Simulation summary

In the lab, Ca3GeO (Imma) shows an optical gap of 0.8 eV (from a Tauc plot for a direct gap, at room temperature, by diffuse reflectance, on a pressed powder).
Task: estimate the r²SCAN50 result for a substitutional Pb impurity at the Ca site in cubic antiperovskite Ca₃GeO in No. 221 (substituted fraction x = 1/21).
Answer: calculated largest energy gap near the Fermi level 2.572 eV and calculated HOMO-LUMO gap 2.572 eV

Q: What does TASK give for a neutral Cs vacancy in Cs2Hg3I8 in Cm (26-atom cell)?
A: The calculated largest energy gap near the Fermi level is 2.671 eV and the calculated HOMO-LUMO gap is 0.000 eV.

Task: estimate the HSE06 hybrid DFT result for a substitutional Al impurity at the Sn site in SnPb₂CaTe₄ in No. 10 (substituted fraction x = 1/4).
Answer: calculated largest energy gap near the Fermi level 0.356 eV and calculated HOMO-LUMO gap 0.000 eV

Task: estimate the r²SCAN+rVV10 result for a substitutional Ta impurity at the W site in ordered Rb₁.₅Na₀.₅WO₄ in No. 164 (substituted fraction x = 1/6).
Answer: calculated largest energy gap near the Fermi level 5.253 eV and calculated HOMO-LUMO gap 0.000 eV

Task: estimate the HISS result for a substitutional As impurity at the Si site in orthorhombic beryllium silicon nitride (substituted fraction x = 1/8) (remark: doubtful: the cell isn't fully relaxed).
Answer: calculated largest energy gap near the Fermi level 3.613 eV, calculated HOMO-LUMO gap 2.109 eV, M_tot per cell 1 Bohr magnetons and highest spin moment of any atom 0.221 Bohr magnetons

Task: estimate the DSH result for CdHgTe2 in P21/c.
Answer: calculated largest energy gap near the Fermi level 1.452 eV and calculated HOMO-LUMO gap 1.452 eV

Task: estimate the HSE06 hybrid DFT result for skutterudite iridium triphosphide.
Answer: calculated largest energy gap near the Fermi level 0.650 eV and calculated HOMO-LUMO gap 0.650 eV

Q: What does r2SCAN meta-GGA give for a substitutional Rb impurity at the Ba site (7-fold site) in MgBa₂As₂ in No. 36 (substituted fraction x = 1/12)?
A: The calculated largest energy gap near the Fermi level is 1.309 eV and the calculated HOMO-LUMO gap is 0.000 eV.

Q: What does DD-RSH-CAM give for ordered W₀.₂₅Mo₀.₇₅S₁.₇₅Te₀.₂₅ in No. 6?
A: The calculated largest energy gap near the Fermi level is 1.033 eV and the calculated HOMO-LUMO gap is 1.033 eV.

Task: estimate the DD-RSH-CAM result for a neutral O interstitial in CdZn3S3Se in Cm (32-atom cell).
Answer: calculated largest energy gap near the Fermi level 3.283 eV and calculated HOMO-LUMO gap 3.283 eV

Q: What does DFT (PBEsol) give for a substitutional Na impurity at the Mg site in Mg₂C₃ (magnesium sesquicarbide) in No. 58 (substituted fraction x = 1/16) (remark: doubtful: the moment doesn't fit the electron count, so bands are partly filled on this k-mesh)?
A: The calculated largest energy gap near the Fermi level is 1.405 eV and the calculated HOMO-LUMO gap is 0.000 eV.

Task: estimate the HSE06 hybrid DFT result for a substitutional Hg impurity at the Cd site in Zn₂CdTe₃ in No. 9 (substituted fraction x = 1/6).
Answer: calculated largest energy gap near the Fermi level 1.800 eV and calculated HOMO-LUMO gap 1.800 eV